{"formula": "SnMoO4F2", "sg": "P21/m", "xc": "r2SCAN+rVV10", "mean atomic volume [Å^3/atom]": 12.4}
{"formula": "Nb2WRe5N12", "sg": "Amm2", "xc": "PBEsol", "mean atomic volume [Å^3/atom]": 10.9}
{"formula": "BaSnO3", "sg": "P63/mmc", "xc": "r2SCAN", "mean atomic volume [Å^3/atom]": 14.7, "experimental value": "BaSnO3 (Pm-3m): volume = 13.87 Å³/atom (diffraction)"}
{"formula": "Cr3Mo2O12", "sg": "Pbcn", "xc": "r2SCAN", "mean atomic volume [Å^3/atom]": 12.7}
{"formula": "Lu3MgAs3Te", "sg": "P4/nmm", "xc": "r2SCAN+rVV10", "mean atomic volume [Å^3/atom]": 23.6}
{"formula": "Mn2GaB2", "sg": "Cmmm", "xc": "r2SCAN", "mean atomic volume [Å^3/atom]": 10.0}
{"formula": "Co2AlSi2", "sg": "P-3m1", "xc": "r2SCAN", "mean atomic volume [Å^3/atom]": 12.0}
{"formula": "BaO", "sg": "P-6m2", "xc": "r2SCAN+rVV10", "mean atomic volume [Å^3/atom]": 20.2}
{"formula": "Hf8O15", "sg": "P1", "xc": "r2SCAN", "mean atomic volume [Å^3/atom]": 11.5}
{"formula": "ThRu3", "sg": "P63/mmc", "xc": "r2SCAN", "mean atomic volume [Å^3/atom]": 17.1}
{"formula": "Li3LaN2", "sg": "Pmc21", "xc": "r2SCAN", "mean atomic volume [Å^3/atom]": 11.7}
{"formula": "(As4S6)(S8)3", "sg": "P1", "xc": "r2SCAN+D4", "mean atomic volume [Å^3/atom]": 28.2}
{"formula": "claudetite (As2O3)", "sg": "P21/c", "xc": "r2SCAN+rVV10", "mean atomic volume [Å^3/atom]": 15.3, "experimental value": "volume = 15.30 Å³/atom (diffraction)"}
{"formula": "Pd4Pt2Au3Bi", "sg": "I4/mmm", "xc": "r2SCAN+rVV10", "mean atomic volume [Å^3/atom]": 16.4}
{"formula": "Mg5Tl2In12Si5As4P20", "sg": "I-4", "xc": "r2SCAN", "mean atomic volume [Å^3/atom]": 24.2}
{"formula": "Ba2NiPtO6", "sg": "P31m", "xc": "r2SCAN+U", "mean atomic volume [Å^3/atom]": 14.4}
{"formula": "Nb4FeGa", "sg": "P4/mcc", "xc": "r2SCAN", "mean atomic volume [Å^3/atom]": 16.6}
{"formula": "InIr(BO3)2", "sg": "R-3", "xc": "r2SCAN", "mean atomic volume [Å^3/atom]": 9.9}
{"formula": "Rb2Ir3O8", "sg": "C2/m", "xc": "r2SCAN", "mean atomic volume [Å^3/atom]": 16.1}
{"formula": "MgAl2TeSeS2", "sg": "R3m", "xc": "r2SCAN+rVV10", "mean atomic volume [Å^3/atom]": 24.2}
{"formula": "Cs3Ba2Nb2O8", "sg": "Cmcm", "xc": "r2SCAN+rVV10", "mean atomic volume [Å^3/atom]": 22.6}
{"formula": "MgCdPN3", "sg": "Pna21", "xc": "r2SCAN", "mean atomic volume [Å^3/atom]": 11.8}
{"formula": "KBiSe2", "sg": "Fd-3m", "xc": "r2SCAN+rVV10", "mean atomic volume [Å^3/atom]": 29.7, "experimental value": "KBiSe2 (R-3m): volume = 30.22 Å³/atom (298 K, diffraction)"}
{"formula": "Tm3Sc2Ru2", "sg": "C2/c", "xc": "r2SCAN", "mean atomic volume [Å^3/atom]": 23.0}
{"formula": "BaSc8As4Se6", "sg": "P2/m", "xc": "r2SCAN", "mean atomic volume [Å^3/atom]": 23.6}
{"formula": "MgTa6Se3", "sg": "I4/mmm", "xc": "r2SCAN+rVV10", "mean atomic volume [Å^3/atom]": 19.3}
{"formula": "Mn3Al2Sn", "sg": "P4/mmm", "xc": "r2SCAN", "mean atomic volume [Å^3/atom]": 15.5}
{"formula": "MgHf4Nb6Sn4C8", "sg": "P2/m", "xc": "r2SCAN", "mean atomic volume [Å^3/atom]": 15.5}
{"formula": "Li2SnO3", "sg": "Fddd", "xc": "r2SCAN", "mean atomic volume [Å^3/atom]": 9.9}
{"formula": "Nb5Co", "sg": "Cmmm", "xc": "r2SCAN", "mean atomic volume [Å^3/atom]": 16.6}
{"formula": "fresnoite-type Rb2V3O8", "xc": "r2SCAN+U", "mean atomic volume [Å^3/atom]": 17.1}
{"formula": "Ba2Ti2Si3O12", "sg": "P213", "xc": "r2SCAN", "mean atomic volume [Å^3/atom]": 13.1}